Na6Ge2S7 (C2/c): theory against experiment

Volume: calculated: DFT (r2SCAN) 23.04 Å³/atom | measured: 23.06 Å³/atom (diffraction)